Crystal; Space group; System; experimental value; Functional; Remark; Volume [Å³/atom]
La2Ir2Ni; Immm; -; -; PET-OMat-S (machine-learned potential); -; 21.2
K2CdThTe4; P2/m; -; -; PET-MAD-S 1.6 (machine-learned potential); -; 36.3
Ni5Ge; P2/m; -; -; hybrid DFT (HSE06); doubtful: the cells may be in different spin or electronic states, so their differences needn't come from the stated change; 11.2
Hf2SSeTe2; Imm2; -; -; N12; -; 27.2
Ge4C; R3m; +3% biaxial strain in the (0001) plane; -; DFT (r2SCAN); -; 19.3
LuNi2P2; P-3m1; -; -; r2SCAN+rVV10; -; 14.9
Sc3As2; R-3m; -; Sc3As2 (Pnma): volume = 20.49 Å³/atom (diffraction); DFT (r2SCAN); -; 22.8
Sc3RhAl3Sn2; P-62m; -; -; PET-OMat-S (machine-learned potential); -; 19.8
Li2SOH2; Pmn21; -; -; MACE-MPA-0+D3(BJ) (machine-learned potential); -; 11.0
Li2ScRhO4; P2/m; -; -; DFT (r2SCAN); -; 9.6
Sc2AlN3; I4/mmm; -; -; SCAN; -; 10.5
WMoSiGe3; Amm2; -; -; DFT (r2SCAN); -; 14.6
Ti2V3C4; C2/m; -; -; HISS; -; 9.9
MgMnO2; P4/mmm; -; -; DFT (LDA); not the ground state; 9.3
Ti4N3; Cmmm; -; -; PET-OMAD-S (machine-learned potential); -; 10.5
CsKYInCl6; R3; -; -; DFT (r2SCAN); -; 34.2